{"compound": "SrCr2C2", "space_group": "I4/mmm", "system": "biaxial ε_∥ = -0.5%, (001) plane", "method": "PET-OMat-S (machine-learned potential)", "mean atomic volume [Å3/atom]": 14.2}
{"compound": "Nb2NiAl3", "space_group": "P63/mmc", "method": "HSE06", "calculated band gap E_g [eV]": 0.00}
{"compound": "Zn2InNO2", "space_group": "Cmc21", "method": "r²SCAN-L", "mean atomic volume [Å3/atom]": 13.2}
{"compound": "BaPbI", "space_group": "R-3m", "system": "+1% strain applied along the [11-20] axis", "method": "r²SCAN+rVV10", "mean atomic volume [Å3/atom]": 43.5}
{"compound": "PtPd2In", "space_group": "P4/mmm", "method": "rev-vdW-DF2", "mean atomic volume [Å3/atom]": 16.3}
{"compound": "AuGeAs", "space_group": "R3m", "system": "on the lattice of AuSiAs", "method": "r2SCAN", "ε(0)": 12.6}
{"compound": "Cu2ScAlS3Se", "space_group": "P1", "method": "PBEsol", "enthalpy of formation [eV/atom]": -0.95}
{"compound": "CoPdSi2", "space_group": "Pmc21", "method": "HSE06", "density of states within about 0.2 eV of the Fermi energy [states/eV per atom]": 0.141}
{"compound": "FeB-type TiSi", "system": "biaxial ε_∥ = +0.5%, (001) plane", "method": "LDA", "density of states within about 0.2 eV of the Fermi energy [states/eV per atom]": 0.315}
{"compound": "Eu2Fe4AsP3", "space_group": "Amm2", "system": "on the lattice of Eu2Pd4AsP3", "method": "HSE06", "maximum local spin moment [μ_B]": 6.923}
{"compound": "In3BiSb4O12", "space_group": "P1", "method": "WC", "remark": "doubtful: it includes the strain energy of another functional's geometry", "formation energy referenced to the Pna21 phases of BiSbO3 and InSbO3 [meV per atom]": 12.76}
{"compound": "Zn2Cd2Se3Te", "space_group": "Pm", "method": "PBEsol", "remark": "without LO-TO splitting", "highest Γ-point phonon frequency [1/cm]": 203}
{"compound": "FeCo2Sb", "space_group": "I4/mmm", "method": "HSE06", "remark": "doubtful: it relaxed to a cell whose proportions differ from the given one's by over 8%", "density of states within about 0.2 eV of the Fermi energy [states/eV per atom]": 0.290, "spin polarization near E_F [%]": -56.80, "maximum local spin moment [μ_B]": 3.405}
{"compound": "BaLaZn2In2", "space_group": "P-3m1", "method": "AM05", "density of states within about 0.4 eV of the Fermi energy [states/eV per atom]": 0.510}
{"compound": "Hf2TiS2Se4", "space_group": "P3m1", "system": "biaxial ε_∥ = -4.5%, (0001) plane", "method": "rev-vdW-DF2", "density of states within about 0.2 eV of the Fermi energy [states/eV per atom]": 0.195}
{"compound": "InTeS", "space_group": "Cmcm", "system": "at a pressure of 4.5 GPa", "method": "r2SCAN", "remark": "without LO-TO splitting", "highest Γ-point phonon frequency [1/cm]": 264}
{"compound": "Ti2NbN3", "space_group": "Immm", "method": "PBEsol", "remark": "without LO-TO splitting", "highest Γ-point phonon frequency [1/cm]": 578}
{"compound": "LiO", "space_group": "C2/m", "system": "at 1.5 GPa", "method": "PBEsol", "mean atomic volume [Å3/atom]": 8.7, "measured": "LiO (P63/mmc) at ambient pressure: volume = 8.47 Å³/atom (diffraction)"}
{"compound": "PbCd2S3", "space_group": "Imm2", "system": "+1.5% strain applied along the [001] axis", "method": "r2SCAN", "ε(0)": 10.8}
{"compound": "Hf3N4", "space_group": "Fd-3m", "method": "r2SCAN", "orientationally averaged electronic relative permittivity ε_r,∞": 8.003, "orientationally averaged refractive index in the long-wavelength limit": 2.829, "double refraction (n_e − n_o)": 0.000}
{"compound": "Y2Sc3In2N7", "space_group": "R3m", "system": "biaxial ε_∥ = -4.5%, (0001) plane", "method": "r2SCAN", "calculated minimum vertical band gap [eV]": 1.200}
{"compound": "BiSbO4", "space_group": "Cm", "method": "PBEsol", "mean atomic volume [Å3/atom]": 15.1, "measured": "BiSbO4 (C2/c): volume = 12.86 Å³/atom (293 K, diffraction)"}
{"compound": "chalcopyrite CuGaTe2", "method": "HSE12s", "highest Γ-point phonon frequency of the simulation cell [1/cm]": 210.5}
{"compound": "Ba2Ag2Cd2S5", "space_group": "C2/m", "method": "r²SCAN+D4", "mean atomic volume [Å3/atom]": 24.2}